crystal; space group; system; functional; remark; result; experimental value
GaAlO3; R-3; (11-20) face, film 7.4 angstroms in thickness; PBE0@PBE; -; calculated band gap 4.69 eV; GaAlO3 (alloy, R-3c): band gap = 6.45 eV (film, XPS energy-loss onset)
rock-salt LiCl; Fm-3m; (001) surface, 10.2 Å film; DFT-LDA; -; ionization energy 7.48 eV; -
LiYNCl; R3m; -; MACE-MPA-0 (machine-learned potential); -; volume 16.6 Å³ per atom; -
HfZrTi2Si8; C222; point defect Zr_Si^{0} (next to 2 Hf, 5 Si, 2 Ti and 1 Zr), 36 atoms per supercell, pure elements as reference; AM05; doubtful: it includes the strain energy of another functional's geometry; formation energy 1.57 eV; -
TiPdSi2; P21/m; (010) surface, 7.0 Å film; DFT (PBEsol); -; calculated band gap 0.00 eV; -
rhombohedral BTO; -; point defect Vac_Ti^{0}, (0001)-oriented, in-plane biaxial strain of -1.6%, supercell size 35 atoms; DFT (PBE); -; "mean outward shift of the defect site's first shell of neighbours 0.306 Å; largest shift of a host atom 0.325 Å"; -
PbMgO2; P4/nmm; (100) face, film 9.6 angstroms in thickness; hybrid DFT (HSE06); -; electron affinity 3.35 eV; -
Mo4S2Se3Te3; P3m1; -; r2SCAN+rVV10; -; "lattice constant a 3.355 Å; lattice constant c 26.69 Å"; -